Task: estimate the PBEsol result for a neutral Te-on-Se antisite (next to 3 Nb) in NbWSe2Te2 (P3m1) (24-atom cell) (remark: doubtful).
Answer: average DOS within approximately ±0.4 eV of the Fermi level 0.427 states/eV per atom

Q: What does PBEsol give for berlinite (aluminum orthophosphate)?
A: The crystallographic density D_x is 2.568 g/cm^3, the average nearest-neighbor distance is 1.572 angstrom, the cell parameter a is 4.978 angstrom, the cell length c is 11.02 angstrom and the average distance between P and its 4 nearest neighbours is 1.537 angstrom.
When AlPO4 (P3121) is measured, the density is 2.59 g/cm³ (hexagonal, 298 K) and a = 4.92, c = 10.91 Å (C8, quartz type, form stable below 800 C).

Task: estimate the PBE+D3(BJ) result for a 2D sheet of ordered AlTe0.5Se0.5 (R3m) (N = 3 layers) (remark: doubtful).
Answer: CBM depth below vacuum 3.68 eV

Task: estimate the SevenNet-0 (machine-learned potential) result for NiRuZrSi2 (I-4m2).
Answer: formation energy -0.81 eV atom⁻¹

Q: What does r²SCAN give for a (010) slab of CdV2O6 (cadmium metavanadate) (C2/m) (7.2-Å-thick slab)?
A: The CBM depth below vacuum is 4.66 eV.

Task: estimate the PBEsol result for MgHfO3 (magnesium hafnate) (R-3) (remark: doubtful: it includes the strain energy of another functional's geometry).
Answer: formation energy -3.19 eV atom⁻¹

Q: What does r²SCAN give for MnMgO3 ilmenite?
A: The cell parameter a is 4.930 angstrom and the cell length c is 13.69 angstrom.
Measurements on it find a = 4.943, c = 13.725 Å (powder neutron diffraction).

Task: estimate the PBE+D3(BJ) result for NbLuS6 (Pm) (remark: without LO-TO splitting).
Answer: ω_max(Γ) 550 cm⁻¹

Task: estimate the r²SCAN result for V3GeN(110) (Cmcm) (5.7-Å-thick slab).
Answer: surface energy γ 2.31 J/m^2

Task: estimate the HSE06@PBE result for zinc-blende Si0.5Ge0.5(110) (slab thickness 17.6 Å, H-passivated).
Answer: calculated band gap 1.40 eV
Measurements on Si0.5Ge0.5 (alloy, amorphous) find an optical gap of 1.45 eV (film, hydrogenated a-Si,Ge:H, about 50 at.% Ge, glow discharge, Tauc plot).

Task: estimate the PBE result for AlAgSeTe(010) (Cc) (13.2-Å-thick slab).
Answer: ionization energy 5.43 eV

Task: estimate the HSE06 result for a 2D sheet of BN (boron nitride) (P-6m2) (N = 2 layers) (remark: doubtful).
Answer: CBM depth below vacuum 0.97 eV
Experimentally, BN (cubic, F-43m) has an electron affinity of -0.3 eV.